First-principles data

Compound; Space group; Method; Atomic volume [Å³/atom]; measured
tetragonal YSb₂Te; P4/nmm; r²SCAN+rVV10; 28.8; -
Mo3AlSi5; C2; r2SCAN; 13.6; -
wurtzite-derived Zn₃MoN₄; -; r2SCAN; 12.2; volume = 12.33 Å³/atom (295 K, diffraction)
tetragonal Bi₂ZrO₄Cl₂; P4/mmm; r²SCAN+rVV10; 18.0; -
LiHg(BF4)F2; P1; r2SCAN; 14.3; -
Zr6BePb2; P-62m; PBE; 22.2; -
trigonal Li₃Cu₂Si; P3̄m1; r²SCAN+rVV10; 12.6; -
monoclinic K₂CdI₄; P2₁; r2SCAN; 44.0; -
orthorhombic BaB₂C₄; Ama2; r2SCAN; 13.3; -
cubic Mg₃HfPd₄; Im3̄m; PBEsol; 16.2; -
orthorhombic BaZn₂; Imma; r2SCAN; 25.8; -
tetragonal Ti₄MoTe₄; I4/m; PBEsol; 20.5; -
tetragonal AgInGeSe₄; I4̄; r²SCAN+rVV10; 26.1; -
Sc4AsS3; I4/mmm; r2SCAN; 18.5; -
tetragonal PtAl₆; P4/mmm; r²SCAN+rVV10; 16.6; -
KAuSe; Cmcm; r²SCAN+rVV10; 28.6; volume = 29.27 Å³/atom (diffraction)
monoclinic PbWO₃(TeO₃); Cm; r2SCAN; 14.6; -
orthorhombic Ga₂SnAs₂; Imm2; r2SCAN; 25.1; -
tetragonal CaNiZnSi₂; I4̄m2; r2SCAN; 16.1; -
tetragonal K₂BrClF₂; I4mm; r²SCAN+rVV10; 30.2; -
tetragonal NdOBr; P4/nmm; r²SCAN+D4; 20.9; volume = 20.49 Å³/atom (diffraction)
tetragonal Zn(SeCN)₂; I4̄; r²SCAN+rVV10; 19.9; -
orthorhombic LuPt; Cmcm; PBEsol; 20.3; -
zinc-blende InSb; F-43m; r²SCAN+rVV10; 34.8; volume = 34.12 Å³/atom (diffraction)